First-principles data

Ca2NiTiO6 [R-3] | r2SCAN+U | electronic permittivity: 9.22 | ionic permittivity: 39.9 | refractive index: 3.04 | birefringence: 0.008 | reflectance below the gap: 0.255 | electronic polarisability: 18.4 Å³ per formula unit
monoclinic ZnGeAsP [Cc, #9] | r²SCAN | elastic constant (C11): 150 GPa | elastic constant (C12): 25.8 GPa | elastic constant (C13): 54.9 GPa | elastic constant (C22): 150 GPa | elastic constant (C23): 55.0 GPa | elastic constant (C33): 122 GPa
3R β-CuSCN, free holes | r2SCAN with spin–orbit coupling | highest power factor over relaxation time (300 K): 9.5 ×10¹⁰ W/(m K² s) | highest power factor over relaxation time (600 K): 26 ×10¹⁰ W/(m K² s) | highest power factor over relaxation time (900 K): 46 ×10¹⁰ W/(m K² s)
rhombohedral PdF3 [R-3c, #167] | r²SCAN (remark: has imaginary modes) | most imaginary phonon frequency: -493 cm-1
Zr2Pt2GaSb [I-42d], at 300 K | r²SCAN | lattice thermal conductivity (a): 12 W/(m K) | lattice thermal conductivity (b): 12 W/(m K) | lattice thermal conductivity (c): 12 W/(m K)
tetragonal HoCuSb2 [P4/nmm, #129] | r²SCAN | phonon energy below which half of the resistivity at 77 K lies: 11 meV
monoclinic As2SeS2 [P2_1/c, #14], mobile electrons | HSE06 with spin–orbit coupling | Seebeck coefficient at 300 K (doping 1e+18 per cm³): -446 μV/K | Seebeck coefficient at 300 K (doping 1e+19 per cm³): -252 μV/K | Seebeck coefficient at 300 K (doping 1e+20 per cm³): -90 μV/K | Seebeck coefficient at 300 K (doping 1e+21 per cm³): -9 μV/K
trigonal FePtSbO6 [P-31c, #163] | r2SCAN+U (remark: without LO-TO splitting) | top optical phonon: 695 cm⁻¹
NbVO4 [P2/c] | r2SCAN+U | mean phonon frequency (Nb): 242 cm-1 | mean phonon frequency (V): 281 cm-1 | mean phonon frequency (O): 445 cm-1
wurtz-stannite Ag2CdGeS4 | r²SCAN | band gap at 300 K in r2SCAN: 0.96 eV [expt.: Ag2CdGeS4 (Pna21): band gap = 2.32 eV (UV/vis/NIR diffuse reflectance)]
monoclinic Ca2Al2SiO7 [P2_1, #4] | r²SCAN | rms displacement at 298 K (Si, a): 0.068 Å | rms displacement at 298 K (Si, b): 0.068 Å | rms displacement at 298 K (Si, c): 0.070 Å | rms displacement at 298 K (O, a): 0.084 Å | rms displacement at 298 K (O, b): 0.099 Å | rms displacement at 298 K (O, c): 0.099 Å
orthorhombic Zn3V2O8 [Cmce, #64], mobile electrons | HSE06 with spin–orbit coupling | highest power factor over relaxation time (300 K): 14 ×10¹⁰ W/(m K² s) | highest power factor over relaxation time (600 K): 18 ×10¹⁰ W/(m K² s) | highest power factor over relaxation time (900 K): 19 ×10¹⁰ W/(m K² s)
trigonal BaMgO2 [P3_121, #152], free holes | r2SCAN with spin–orbit coupling (remark: The holes are so heavy that they may hop rather than move in bands, which the calculation assumes) | Seebeck coefficient at 300 K (doping 1e+18 per cm³): 779 μV/K | Seebeck coefficient at 300 K (doping 1e+19 per cm³): 580 μV/K | Seebeck coefficient at 300 K (doping 1e+20 per cm³): 382 μV/K | Seebeck coefficient at 300 K (doping 1e+21 per cm³): 185 μV/K
trigonal YTiSbO6 [P-31c, #163] | r²SCAN | rms displacement along one axis at 0 K (Y): 0.037 Å | rms displacement along one axis at 0 K (Ti): 0.040 Å | rms displacement along one axis at 0 K (Sb): 0.030 Å | rms displacement along one axis at 0 K (O): 0.054 Å
monoclinic CaLaCrSnO6 [Pc, #7] | r2SCAN+U | computed least direct gap: 2.58 eV | computed band gap with spin-orbit coupling: 2.56 eV
monoclinic Ag2AuAlF6 [C2/m, #12], mobile electrons | r2SCAN with spin–orbit coupling | highest power factor over relaxation time (300 K): 6.3 ×10¹⁰ W/(m K² s) | highest power factor over relaxation time (600 K): 18 ×10¹⁰ W/(m K² s) | highest power factor over relaxation time (900 K): 31 ×10¹⁰ W/(m K² s)